DFT results

Within r²SCAN+rVV10, RuTiSi in No. 62 is found to have a density of states within about 0.4 eV of the Fermi energy of 0.442 states/eV per atom.
A (111) slab of CeCs2Cl6 in No. 225 (12.2 Å film) was studied in optB88-vdW, where its γ_surf equals 0.2 J m⁻².
Within TASK, a (10-10) slab of Cd2MgSe3 in No. 164 (13.7 Å film) is found to have an ionization energy of 6.1 eV.
Within LDA, 6R-TaS2 in R3m is found to have a density of states within about 0.4 eV of the Fermi energy of 0.530 states/eV per atom.
A (010) slab of Mo4Nb in No. 69 (4.5 Å film) was studied in HISS, where its density of states within about 0.2 eV of the Fermi energy equals 0.790 states/eV per atom.
A (101) slab of Sn3AlCa4 in No. 140 (5.3 Å film) was studied in HSE06, where its density of states within about 0.2 eV of the Fermi energy equals 0.540 states/eV per atom.
A (001) slab of B19 RhMo in No. 51 (4.8 Å film) was studied in r2SCAN, where its average nearest-neighbor distance equals 2.638 Å, its extent of the slab's atomic coordinates along the surface normal equals 2.909 Å and its shortest interatomic distance equals 2.638 Å.
The (001) surface of UPO4Cl in Cmcm (7.0 Å film) was studied in PBEsol, where its electron affinity (EA) equals 4.5 eV.
A Sc dopant on a Ti site (next to 7 Co and 7 Ti) in Co3Ti4 in No. 148 (1 in 16) was studied in BEEF-vdW, where its density of states within about 0.4 eV of the Fermi energy equals 1.149 states/eV per atom, its spin polarisation in the vicinity of the Fermi level equals 15.65 %, its M_tot per cell equals 6.888 Bohr magnetons and its max. atomic spin moment m_s equals 0.802 Bohr magnetons.
Within MACE-MPA-0 (machine-learned potential), Al3GaN4 in I-42m is found to have a volume per atom of 11 Å³ per atom.
A Zn dopant on a Cr site (site 2 of 3) in Cr2Se3 in No. 163 (1 in 16) was studied in SOGGA11, where its density of states within about 0.4 eV of the Fermi energy equals 0.402 states/eV per atom, its M_tot per cell equals 44.01 Bohr magnetons and its max. atomic spin moment m_s equals 2.880 Bohr magnetons.
WTaS2Te2 in No. 187 was studied in rVV10, where its formation energy from the elements equals -0.5 eV/atom.
The (100) surface of Na2BaSiSe4 in I-42m (3.7 Å film) was studied in HSE06, where its average nearest-neighbor distance equals 2.532 Å, its extent of the slab's atomic coordinates along the surface normal equals 2.587 Å and its shortest interatomic distance equals 2.300 Å.
Ta4HfSi3 in No. 140 was studied in HSE06 (remark: doubtful: it includes the strain energy of another functional's geometry), where its formation energy from the elements equals -0.6 eV/atom.
Al6Rh3WNb2 in No. 65 was studied in LDA (remark: doubtful: it includes the strain energy of another functional's geometry), where its formation energy from the elements equals -0.6 eV/atom.
Within HSE06, a (10-10) slab of Zn2Ni3Mn in No. 164 (10.4 Å film) is found to have a computed energy band gap of 0.0 eV.
Within r2SCAN, a Si dopant on a N site (site 2 of 2) in Mg2SrN2 in No. 99 (1 in 16) is found to have a computed width of the largest electronic gap close to E_F of 0.480 eV and a computed energy separation between the highest filled and lowest empty states of 0.479 eV.
In the lab, FeBaO3 (Pm-3m) shows a saturation moment per atom of 0.7 μB (cubic perovskite, powder, in a saturating field, magnetisation). cubic FeBaO3 in No. 221 was studied in PBEsol, where its net spin moment equals 0.7 Bohr magnetons per atom.
Within HSE06, neutral interstitial C in Sc3O in No. 193 (24-atom cell, Sc-rich) (remark: doubtful: it includes the strain energy of another functional's geometry) is found to have a defect formation energy of -1.4 eV.
MnTe2S6 in No. 12 was studied in HSEsol, where its max. atomic spin moment m_s equals 3.410 Bohr magnetons.
Te substituting for Br (site 1 of 2) in Cs4HBr3 in Cmmm (8.33% Te) was studied in r2SCAN, where its M_tot per cell equals 1 Bohr magnetons and its max. atomic spin moment m_s equals 0.791 Bohr magnetons.
Within LDA, a (001) slab of SrSi2-type BaSi2 (15.0 Å film) is found to have a workfunction of 3.3 eV.
Within optB88-vdW, Nb2VSi2 in P4/mbm is found to have a density of states within about 0.4 eV of the Fermi energy of 0.676 states/eV per atom.
Zn2IrSr in No. 166 was studied in SevenNet-0 (machine-learned potential) (remark: without LO-TO splitting), where its highest phonon wavenumber at q = 0 (without LO–TO splitting) equals 164 1/cm.